First-principles data

At the PBEsol level, Rh3Ir in #65 shows a total EPC strength λ of 0.393 and an electron mean free path at 300 K of 7.374 nm.

As measured, unstrained NaO3 (Imm2) has a volume of 13.33 Å³/atom (diffraction). At the r2SCAN+rVV10 level, NaO3 in #4 (uniaxially strained by +0.5% along [001]) shows a cell volume per atom of 12.6 Å³ per atom.

At the PBEsol level, LiEu4Ba in #123 shows a lowest zone-center optical phonon frequency (negative if imaginary) of 31.71 cm-1.

According to r2SCAN, H8PNF2 in #216 has an effective mass of electrons of 0.78 m₀.

At the HSE06 level, SnNi8 in #139 (+3% isotropic strain within the (001) plane) (remark: doubtful: the cell isn't fully relaxed) shows a cell volume per atom of 12.4 Å³ per atom.

According to HSE06+BSE, MgIn2SnO6 in R3 (+1% uniaxial strain along [1-100]) has an index of refraction n at a wavelength of 589 nm accounting for electron-hole attraction of 2.104.

According to SevenNet-l3i5 (machine-learned potential), IrNbTa2 in #131 has a cell volume per atom of 17.4 Å³ per atom.

At the LDA level, Al2Au2CaSr in #164 shows a calculated band-gap energy of 0.00 eV.

According to r2SCAN, LaMg2Zn2 in I4/mmm has a cell volume per atom of 23.0 Å³ per atom.

At the r2SCAN level, Si2CN4 in #41 shows a ΔHf of -0.79 eV atom⁻¹.

At the PBEsol level, Zn2Mg2S3Te in #156 (at 2 gigapascals) shows a lowest zone-center optical phonon frequency (negative if imaginary) of 31.03 cm-1.

According to r2SCAN, Hg3MgSeTe3 in #160 has a lowest zone-center optical phonon frequency (negative if imaginary) of 17.75 cm-1.

According to r2SCAN, ferroelectric LiTaO3 in R3c (at 15 GPa) has a change in cell volume of -8.819 %.

At the PET-OMAD-S (machine-learned potential) level, Al3InN4 in #6 (+2% isotropic strain within the (010) plane) shows a strain-induced change in total energy of 9.816 meV atom⁻¹ and a ⟨σ∥⟩ (tension positive) of 6.739 GPa.

According to MACE-MPA-0 (machine-learned potential), Al2CuW in #139 has a ΔHf of 0.00 eV atom⁻¹.

At the rMS-RPBEl level, Bi2SO6 in Ccce shows a cell volume per atom of 13.8 Å³ per atom.

At the GFN1-xTB (tight binding) level, Ga2Al2As3Bi in Cmm2 shows a lowest zone-center optical phonon frequency (negative if imaginary) of 30.95 cm-1.

According to PBEsol, layered perovskite MgRb2F4 has a total (electronic + ionic) dielectric constant of 6.4.

At the LDA level, tetrataenite (FeNi) (+1.5% isotropic strain within the (110) plane) shows a lowest zone-center optical phonon frequency (negative if imaginary) of 196.2 cm-1.

According to MACE-MPA-0 (machine-learned potential), AlZn2MgCa in #119 has a K0 of 49 GPa.

At the BLYP level, Cr2LuSi2 in #139 shows a N(E) within ~0.2 eV of EF of 0.471 states/eV per atom and a largest local spin magnetic moment μ_spin of 1.670 Bohr magnetons.

At the PET-MAD-S 1.6+D3(BJ) (machine-learned potential) level, MgBaH2O2At2 in #8 (remark: doubtful: it relaxed to a cell whose proportions differ from the given one's by over 8%) shows a cell volume per atom of 23.6 Å³ per atom.

According to MN15-L, AlTlLi2Se4 in #82 (-2% isotropic strain within the (001) plane) has a calculated direct gap Eg,dir of 2.090 eV.

At the r2SCAN level, AlNaRbCsH6 in #216 shows a lowest zone-center optical phonon frequency (negative if imaginary) of 86.06 cm-1, an average ε∞ of 3.283, an orientationally averaged refractive index in the long-wavelength limit of 1.812 and a double refraction (ne − no) of 0.000.